Calculated properties

WSeS (space group Cm), +1% biaxial strain in the (001) plane by PBE+D3(BJ) → lattice constant a 5.629 Å, lattice constant b 9.743 Å, lattice constant c 6.482 Å, density 8.597 g/cm³, mean distance to the nearest neighbour 2.454 Å, shortest distance from S to its first shell of neighbours 2.407 Å
O3SiZn (space group #72), +2.4% uniaxial strain along [001] by PBE → volume 14.4 Å³/atom; vs measured: unstrained O3SiZn (C2/c): volume = 11.05 Å³/atom (diffraction)
ordered Ga0.2Al0.8P0.8As0.2 (space group #160) by optB88-vdW → computed band gap 1.53 eV
fluorite-type O2Si (space group #225) by r2SCAN (remark: doubtful: it includes the strain energy of another functional's geometry) → energy of formation -1.70 eV/atom; vs measured: O2Si (low quartz (α), P3121): formation enthalpy = -910.7 kJ/mol (298 K)
BiO4Ta (space group #36) by MACE-MPA-0+D3(BJ) (machine-learned potential) → volume 13.9 Å³/atom; vs measured: BiO4Ta (Pnna): volume = 13.72 Å³/atom (diffraction)
Al2InO6Y (space group #155) by r2SCAN → computed smallest direct gap 2.977 eV
CuIn5S4Se4 (space group Cmm2), -4.5% uniaxial strain along [010] by PET-OMat-S+D3(BJ) (machine-learned potential) → energy relative to the unstrained cell 8.313 meV/atom, uniaxial stress, positive in tension -2.409 GPa
ordered Sc0.875In0.125N (space group #12) by PBE → hole mass (harmonic mean over directions) 0.457 m_e
Ti3MoAl8 (space group Imm2) by EAM (force field) (remark: without LO-TO splitting) → top optical phonon 282 cm-1
AgGaTe2 (space group I-42d) by PBE → volume 31.5 Å³/atom; vs measured: volume = 29.51 Å³/atom (diffraction)
Cl2Co, 2D form by HSE06 → ionization energy 8.20 eV
PtSn2Nb2S10 (space group Cm), +4.5% shear strain between [001] and [010] by PBE+D3(BJ) (remark: doubtful: the cells may differ in a second way, such as a distortion that only some of them made, so their differences needn't come from the stated change) → energy relative to the unstrained cell 3.115 meV/atom, shear stress 1.443 GPa
FeNaO2 (space group #166), spins ferromagnetic by LDA → largest spin moment on one atom 0.848 μB; vs measured: FeNaO2 (β, Pna21): ordered moment = 4.2 μB (for Fe, 290 K)
ordered Mg0.25Cd0.25Zn0.5Se (space group #156) by PBEsol → mean electron mass 0.10 m_e
hexagonal FeTe (space group #194) by WC → net moment 0.87 μB/atom
InGaO3 (space group Cm), -0.8% uniaxial strain along [001] by HSE06@PBE → computed smallest direct gap 2.937 eV; vs measured: unstrained InGaO3 (β-Ga2O3 type, C2/m): band gap = 3.3 eV (approximate)
ordered In1.5Al0.5PN (space group #44) by r2SCAN → volume 19.1 Å³/atom
AsInNSc (space group #156) by PBEsol (remark: doubtful: it includes the strain energy of another functional's geometry) → energy of formation -0.60 eV/atom
CdLu2S4 thiospinel, -0.8% biaxial strain in the (001) plane by HSE06@PBE → computed band gap 2.15 eV; vs measured: unstrained CdLu2S4 (Fd-3m): band gap = 2.5 eV (powder, 300 K, optical)
Fe2Ni5 (space group Immm) by PBE → density of states within about 0.2 eV of the Fermi level 1.027 states/eV per atom, spin polarisation near the Fermi level -68.06 %, largest spin moment on one atom 2.704 μB
AsMn2 (space group #189) by LAK → density of states within about 0.2 eV of the Fermi level 0.416 states/eV per atom, spin polarisation near the Fermi level 17.86 %, largest spin moment on one atom 3.548 μB; vs measured: AsMn2 (phase not stated): ordered moment = 3.5 μB (for Mn, site II, neutron diffraction)
Cu7Pd (space group #25) by EAM (force field) → shear modulus (Hill average) 33.92 GPa, Young's modulus (Hill average) 93.85 GPa
GaIn5P6 (space group #115) by PBEsol → mean electron mass 0.06 m_e
NbO4V (space group #7), +0.8% biaxial strain in the (001) plane by r2SCAN → computed band gap 0.00 eV